Q: What does GGA-PBEsol give for In4Te (P-421c)?
A: The density of states within about 0.2 eV of the Fermi level is 0.516 states/eV per atom.

Q: What does revPBE+D3(BJ) give for Ga5AlN6 (Cm) (-3.6% uniaxial deformation along [010], cell otherwise fixed)?
A: The hole mass (harmonic mean over directions) is 0.498 m_e.

Task: estimate the GGA-PBEsol result for MnFe2PdNi2 (Cm) (+2.4% biaxial strain in (001), no Poisson relaxation).
Answer: calculated band gap 0.00 eV

Q: What does PET-OMat-S (machine-learned potential) give for WIrO4 (Cmmm) (-2.4% uniaxial deformation along [010], cell otherwise fixed) (remark: doubtful: it relaxed to a cell whose proportions differ from the given one's by over 8%)?
A: The energy relative to the unstrained cell is 9.996 meV/atom and the uniaxial stress, positive in tension is -11.84 GPa.

Q: What does MACE-MPA-0+D3(BJ) (machine-learned potential) give for Ag2MgGeS4 (Ama2)?
A: The formation energy is -0.59 eV/atom.

Q: What does PBE+D3(BJ) give for BiSb5Te6 (P3m1) (+2.4% (0001) biaxial strain)?
A: The strain normal to the (0001) plane is -2.555 %.

Task: estimate the GGA-PBEsol result for CoPt2NiAl4 (Amm2).
Answer: formation energy -0.78 eV/atom

Task: estimate the GGA-PBE result for monoclinic WO3 (P21/c) (at 4 GPa).
Answer: lattice constant a 7.471 Å, lattice constant b 7.522 Å, lattice constant c 7.532 Å, density 7.281 g/cm³, mean distance to the nearest neighbour 1.812 Å and shortest distance from O to its first shell of neighbours 1.796 Å
Experimentally, WO3 (P21/c) at ambient pressure has a density of 7.16 g/cm³ (specific gravity). Experimentally, WO3 (monoclinic, P21/c) has a = 7.297, b = 7.528, c = 7.68 Å (powder, P21/n setting, XRD Rietveld refinement, on the paper's own axes).

Task: estimate the PET-OMAD-S (machine-learned potential) result for Cu6ZnGe (P-6m2) (-0.8% (0001) biaxial strain).
Answer: volume 11.9 Å³/atom

Task: estimate the PET-OMat-S+D3(BJ) (machine-learned potential) result for Ga5Al3Te8 (P3m1).
Answer: volume 30.0 Å³/atom

Q: What does Tersoff (force field) give for ordered Ge0.125Si0.875 (R3)?
A: The volume is 18.6 Å³/atom.

Task: estimate the LDA result for Fe2CoPtB2 (Fmm2).
Answer: calculated band gap 0.00 eV

Task: estimate the HSE03 result for BaS (P63/mmc) (started as NiAs type).
Answer: calculated smallest direct gap 3.161 eV
As measured, BaS (NaCl structure, Fm-3m) has a smallest direct gap of 3.94 eV (2 K, at X).

Q: What does GGA-PBE give for B4N3P (Cm)?
A: The hole mass (harmonic mean over directions) is 0.362 m_e.

Task: estimate the r²SCAN result for Si3C2Sn (P3m1) (-2.4% biaxial strain in the (0001) plane).
Answer: volume 15.2 Å³/atom

Task: estimate the r2SCAN+D3(BJ)-ATM result for CaSrTi2O6 (Amm2) (-1% (001) biaxial strain).
Answer: hole mass (harmonic mean over directions) 1.228 m_e, energy relative to the unstrained cell 2.837 meV/atom and mean in-plane stress, positive in tension -3.940 GPa

Task: estimate the GGA-PBEsol result for Ba2F2ClI (P4mm) (+1% uniaxial strain parallel to [110]).
Answer: static dielectric constant 9.3

Q: What does PET-OMat-S (machine-learned potential) give for TaNb2P3 (Amm2)?
A: The formation energy is -0.97 eV/atom.

Task: estimate the MACE-MPA-0 (machine-learned potential) result for Ag9In2Ga (P2/m) (remark: doubtful).
Answer: formation energy -0.04 eV/atom

Q: What does SCAN give for Fe2PtNi (P3m1) (at the lattice parameters of Ru2PtNi)?
A: The net magnetic moment is 1.77 μB/atom.

Q: What does PBE+D3(BJ) give for Ti5AlI2 (I4/mmm) (-3% uniaxial strain along [001]) (remark: doubtful: the average over energy may be far from the value at the Fermi level itself, and can even change the other way)?
A: The density of states within about 0.2 eV of the Fermi level is 1.026 states/eV per atom.

Q: What does GGA-PBEsol give for Sr2TiCoO6 (P4/mmm) (+3% uniaxial strain parallel to [001])?
A: The density of states within about 0.2 eV of the Fermi level is 0.488 states/eV per atom, the spin polarisation near the Fermi level is -89.17 % and the uniaxial stress, positive in tension is 5.816 GPa.

Task: estimate the PET-OMat-S (machine-learned potential) result for FeAlO3 (R32) (P = 6 GPa) (remark: without LO-TO splitting).
Answer: highest zone-center phonon frequency 693 cm-1

Task: estimate the r²SCAN result for GeSb2Te4 (R-3m) (-0.75% uniaxial strain along [1-100]).
Answer: density of states within about 0.2 eV of the Fermi level 0.309 states/eV per atom